DFT (r2SCAN) gives KN5 (Pnma) a shear elastic modulus of 8 GPa and a Young's modulus of elasticity of 20 GPa.

r2SCAN+U predicts that Li4CoMn3(PO4)4 (Pm) has a shear elastic modulus of 48 GPa and a Young's modulus of elasticity of 123 GPa.

DFT (r2SCAN) predicts that Ti6GeC4As (P-6m2, no. 187) has a shear elastic modulus of 122 GPa and a Young's modulus of elasticity of 303 GPa.

DFT (r2SCAN) predicts that the hafnium rhodium boride HfRh3B (Pm-3m, no. 221) has a shear elastic modulus of 111 GPa and a Young's modulus of elasticity of 289 GPa.

r2SCAN+U predicts that Na4Fe(As3O9)2·4H2O (P-1, no. 2) has a shear elastic modulus of 16 GPa and a Young's modulus of elasticity of 42 GPa.

DFT (r2SCAN) gives hexagonal Ni3Sn a shear elastic modulus of 74 GPa and a Young's modulus of elasticity of 197 GPa.

DFT (r2SCAN) predicts that Pd5AlP (P4/mmm) has a shear elastic modulus of 71 GPa and a Young's modulus of elasticity of 189 GPa.

DFT (r2SCAN) gives the Tm-Ir compound Tm3Ir (Pnma, no. 62) a shear elastic modulus of 27 GPa and a Young's modulus of elasticity of 72 GPa.

r2SCAN+rVV10 predicts that ordered Cs0.5Na0.5F (Cmcm, no. 63) has a shear elastic modulus of 7 GPa and a Young's modulus of elasticity of 20 GPa.

DFT (r2SCAN) gives Hf2O (Pnnm) a shear elastic modulus of 119 GPa and a Young's modulus of elasticity of 294 GPa.

r2SCAN+U predicts that the lithium titanium vanadium oxide Li2TiV2O6 (C2/m, no. 12) has a shear elastic modulus of 62 GPa and a Young's modulus of elasticity of 156 GPa.

r2SCAN+U gives the holmium iron oxide HoFeO3 (Pnma, no. 62) a shear elastic modulus of 93 GPa and a Young's modulus of elasticity of 240 GPa.

DFT (r2SCAN) predicts that Na2Sn(C2O4)2 (C2/c, no. 15) has a shear elastic modulus of 17 GPa and a Young's modulus of elasticity of 41 GPa.

DFT (r2SCAN) predicts that the hafnium selenide Hf2Se (P-3m1, no. 164) has a shear elastic modulus of 44 GPa and a Young's modulus of elasticity of 118 GPa.

DFT (r2SCAN) predicts that ScTi3N4 (I4/mmm) has a shear elastic modulus of 195 GPa and a Young's modulus of elasticity of 473 GPa.

DFT (r2SCAN) gives KNd2NbO6 (P21/c) a shear elastic modulus of 42 GPa and a Young's modulus of elasticity of 99 GPa.

DFT (r2SCAN) gives the La-Ni-Ga-Sn compound La2NiGaSn5 (Amm2, no. 38) a shear elastic modulus of 39 GPa and a Young's modulus of elasticity of 97 GPa.

DFT (r2SCAN) gives the palladium platinum boride PdPtB (Fdd2, no. 43) a shear elastic modulus of 51 GPa and a Young's modulus of elasticity of 143 GPa.

DFT (r2SCAN) predicts that CrRu3 (P63/mmc) has a shear elastic modulus of 147 GPa and a Young's modulus of elasticity of 366 GPa.

As measured, Cu2CoSnS4 (I-42m) has a Young's modulus of 58.9 GPa (polycrystal, 97% dense, from ultrasonic speeds of sound). DFT (r2SCAN) gives stannite Cu2CoSnS4 a shear elastic modulus of 33 GPa and a Young's modulus of elasticity of 86 GPa.

DFT (r2SCAN) predicts that Ba3OTe2 (P4/nmm, no. 129) has a shear elastic modulus of 16 GPa and a Young's modulus of elasticity of 43 GPa.

r2SCAN+rVV10 predicts that SrAs2P (C2/m) has a shear elastic modulus of 26 GPa and a Young's modulus of elasticity of 66 GPa.

r2SCAN+rVV10 predicts that the nickel manganese telluride Ni2MnTe3 (P2_1/m, no. 11) has a shear elastic modulus of 17 GPa and a Young's modulus of elasticity of 43 GPa.

DFT (r2SCAN) predicts that the Hf-Ni-Pd compound HfNi4Pd (F-43m, no. 216) has a shear elastic modulus of 101 GPa and a Young's modulus of elasticity of 260 GPa.